## Bi2SeS2 [R-3m], (0001) slab
r2SCAN+D4 results
surface energy: 0.12 J/m2

## Sc3TiN4 [Cmmm], spin-orbit: if heavy
r2SCAN with the coupling to phonons results
Sommerfeld coefficient γ in r2SCAN, with any correction for spin-orbit coupling: 4.37 mJ/(mol K²)

## spinel zinc gallate
r²SCAN results
electronic permittivity by r2SCAN: 3.85
expt.: electronic permittivity = 3.78 (single crystal, infrared ellipsometry)

## CdAlBiTe [R3m]
r²SCAN results
density: 5.89 g/cm³
energy above competing phases: 2 meV/atom
cohesive energy: 2.59 eV/atom

## Pd7InAs2 [I4/mmm], (103) slab
r2SCAN+rVV10 results
work function: 4.54 eV

## BaAl2O(BO3)2 [R32]
HSE results
electronic permittivity: 2.34
lowest optical vibration at Γ: 49 cm⁻¹
highest vibration at Γ, with the longitudinal shift: 1422 cm⁻¹
expt.: electronic permittivity = 2.3 (along c, square of the refractive index at the longest measured wavelength)

## Mg2ZnTe3 [Cmc2_1], temperature: 300
r²SCAN results
lattice thermal conductivity along c at 300 K by the Boltzmann equation in r2SCAN: 10.84 W/(m K)

## KGdO2 [R-3m]
r²SCAN results
calculated band gap: 4.20 eV

## RbYTe2 [P6_3/mmc]
r2SCAN's bands fitted to HSE06's (with spin-orbit coupling) results
band gap of the bands used, in HSE06 with spin-orbit coupling: 1.73 eV

## CuSbS [Pnma]
r2SCAN+rVV10 results
formation energy: -0.19 eV/atom

## thortveitite (Sc2Si2O7) [C2/m]
HSE results
magnetic moment: 0.00 μB/atom

## alpha-calcium zinc phosphate, temperature: 50, grain: 3
Boltzmann equation in r2SCAN results
mean lattice thermal conductivity at 50 K by the Boltzmann equation in r2SCAN: 29.67 W/(m K)
lattice thermal conductivity in its worst direction at 50 K by the Boltzmann equation in r2SCAN: 22.64 W/(m K)
ratio of the best direction's lattice thermal conductivity to the worst's at 50 K by the Boltzmann equation in r2SCAN: 1.66
mean width of the phonons, as a share of their frequency, at 50 K by the Boltzmann equation in r2SCAN: 0.19 %
share of the lattice thermal conductivity that is tunnelling between modes at 50 K by the Boltzmann equation in r2SCAN: 0.06 %
mean lattice thermal conductivity in grains of 3 nm at 50 K by the Boltzmann equation in r2SCAN: 0.409 W/(m K)

## MgP2 [I4122]
AMSET without the carriers' screening of phonons (r2SCAN's bands fitted to HSE06's, with spin-orbit coupling) results
mobility of electrons at 600 K by AMSET: 97 cm²/(V s)
peak power factor with electrons at 600 K by AMSET: 18.0 μW/(cm K²)
Seebeck coefficient with 10¹⁹ electrons per cm³ at 600 K by AMSET: -252 μV/K
peak figure of merit with electrons at 600 K for an assumed lattice: 0.41
mobility of electrons at 600 K by AMSET along the second-best axis: 72 cm²/(V s)
rate at which polar phonons scatter electrons in the pure crystal at 600 K: 63.4 per ps

## SrTe2 [I4/mcm]
AMSET without the carriers' screening of phonons (r2SCAN's bands fitted to HSE06's, with spin-orbit coupling) results
conductivity with 10¹⁹ holes per cm³ at 600 K by AMSET: 44 S/cm

## Sc2RuSi2 [C2/m], (20-1) slab
r²SCAN results
surface energy: 1.30 J/m2

## TiNb2O6 [Pmn2_1]
r²SCAN results
density: 5.36 g/cm³
energy above competing phases: 17 meV/atom
cohesive energy: 6.78 eV/atom

## germanium ditelluride [I-42d]
a photodiode's simulation (drift-diffusion, with HSE06's gap and carriers and r2SCAN+rVV10's spectrum) results
photodiode bandwidth: 12.90 GHz
bandwidth-efficiency product: 0.0072 GHz
saturation current density: 4869.2 A/cm²
quantum efficiency at 940 nm: 0.00 %

## Sc3Cu4Si4 [Immm]
r²SCAN results
ratio of the second-greatest to the greatest of the three principal plasma energies: 0.82
share of sunlight that a flat surface absorbs: 49 %
transmittance of daylight through a film 10 nm thick: 21 %
plasmonic quality −ε1/ε2 at 633 nm: 0.00
reflectance at 633 nm: 50 %
contrast of the reflectance between polarisations at 633 nm: 4 points

## tetradymite-type Sb2Te2Se
optB88-vdW results
volume: 31.7 Å³/atom
expt.: volume = 30.32 Å³/atom (302 K, diffraction)

## Fe4Ge3As [Pm]
r²SCAN results
density: 7.78 g/cm³
energy above competing phases: 95 meV/atom
cohesive energy: 4.12 eV/atom
states at Fermi level: 0.49 per eV per atom

## MgCdSn2As4 [I-4]
r²SCAN results
shear modulus: 25 GPa
Young's modulus: 66 GPa

## Fe2Ir [Cmcm], (021) surface
r²SCAN results
surface energy: 2.53 J/m2

## molybdenum oxytrifluoride [Cmcm]
HSE06 with spin-orbit coupling where it matters, over all directions results
remark: without spin-orbit coupling
electron effective mass: 0.50 m_e

## Ru2TaGe [I4/mmm]
r²SCAN results
density: 12.86 g/cm³
energy above competing phases: 78 meV/atom
cohesive energy: 6.44 eV/atom
states at Fermi level: 0.43 per eV per atom